Calculated properties

intermetallic MgNbRuNi (space group F-43m) | BEEF-vdW | volume 15.0 Å³ per atom
Ti3Ge2 (space group P4/mbm) | r²SCAN | volume 16.0 Å³ per atom
PtNiGa (space group P-1) | r²SCAN | volume 13.3 Å³ per atom
Cu<sub>2</sub>ZnGa<sub>2</sub>Se<sub>2</sub>S<sub>3</sub> (space group Cm) | GGA-PBEsol | volume 19.7 Å³ per atom
Sc4RhAg3 (space group P4/mmm) | HSE06 | volume 19.2 Å³ per atom
scandium cobalt sulfide Sc<sub>7</sub>Co<sub>2</sub>S<sub>2</sub> (space group Imm2) | PET-OMat-S (machine-learned potential) | volume 18.6 Å³ per atom
Rb2Na2Pb4Sb3As (space group Cm) | r²SCAN | volume 35.6 Å³ per atom
RhPt4 (space group R-3m) | GGA-PBEsol | volume 14.7 Å³ per atom
intermetallic Ta<sub>6</sub>PdPt (space group Pm-3) | vdW-DF-cx | volume 17.0 Å³ per atom
Ge3Si (space group P21/m) | r²SCAN | volume 22.0 Å³ per atom
intermetallic Au<sub>2</sub>Sn (space group I4/mmm) | GGA-PBEsol | volume 19.4 Å³ per atom
rocksalt tantalum monocarbide (space group Fm-3m) | PET-OMAD-S (machine-learned potential) | volume 10.9 Å³ per atom [experiment: volume 11.04 Å³/atom (diffraction)]
intermetallic PdNiSn<sub>2</sub> (space group P-3m1) | GGA-PBEsol | volume 18.2 Å³ per atom
Cu2ZnPbS4 (space group Pmn21) | r²SCAN | volume 20.6 Å³ per atom
HfTi<sub>2</sub>SiC<sub>4</sub> (space group P3m1) | PET-MAD-S 1.6 (machine-learned potential) | volume 13.0 Å³ per atom
lanthanum orthoantimonate (space group C2/c) | GGA-PBEsol | volume 13.8 Å³ per atom
intermetallic LaAg<sub>2</sub>Zn<sub>2</sub> (space group I4/mmm) | r2SCAN+SOC | volume 20.8 Å³ per atom
Sc6As2SeS3 (space group C2) | GGA-PBEsol | volume 18.4 Å³ per atom
W<sub>2</sub>CoRuCu<sub>3</sub>Ni (space group C2/m) | GGA-PBEsol | volume 12.5 Å³ per atom
scandium zirconium iron silicide ScZrFeSi<sub>2</sub> (space group C2/m) | r²SCAN | volume 15.9 Å³ per atom
vanadium carbide V<sub>3</sub>C (space group Pmmn) | GGA-PBEsol | volume 11.3 Å³ per atom
platinum nickel germanide Pt<sub>2</sub>NiGe<sub>4</sub> (space group R-3m) | r²SCAN | volume 16.6 Å³ per atom
Nb2RhS6 (space group C2/m) | rVV10 | volume 19.7 Å³ per atom
zirconium oxide Zr<sub>2</sub>O (space group Pnnm) | GGA-PBEsol | volume 15.4 Å³ per atom
monoclinic cobalt monogermanide (space group C2/m) | GGA-PBEsol | volume 12.8 Å³ per atom
intermetallic TiCo<sub>3</sub> (space group P6<sub>3</sub>/mmc) | r²SCAN (remark: doubtful) | volume 11.6 Å³ per atom [experiment: TiCo3 (Pm-3m): volume 11.80 Å³/atom (diffraction)]
magnesium cadmium selenide Mg<sub>2</sub>CdSe<sub>3</sub> (space group Cc) | GGA-PBEsol | volume 26.8 Å³ per atom
Pd2Ag2Zn (space group I4/mmm) | PET-OMAD-S (machine-learned potential) | volume 15.0 Å³ per atom
Sr4SbAsBr2 (space group I-4m2) | SevenNet-0 (machine-learned potential) | volume 34.9 Å³ per atom
CoPdCuSn (space group P3m1) | GGA-PBEsol | volume 15.8 Å³ per atom
BaAu2BiSb (space group P4/nmm) | LDA | volume 26.7 Å³ per atom
sodium beryllium zinc phosphide NaBe<sub>2</sub>Zn<sub>2</sub>P<sub>3</sub> (space group C2/m) | MACE-MPA-0 (machine-learned potential) | volume 16.8 Å³ per atom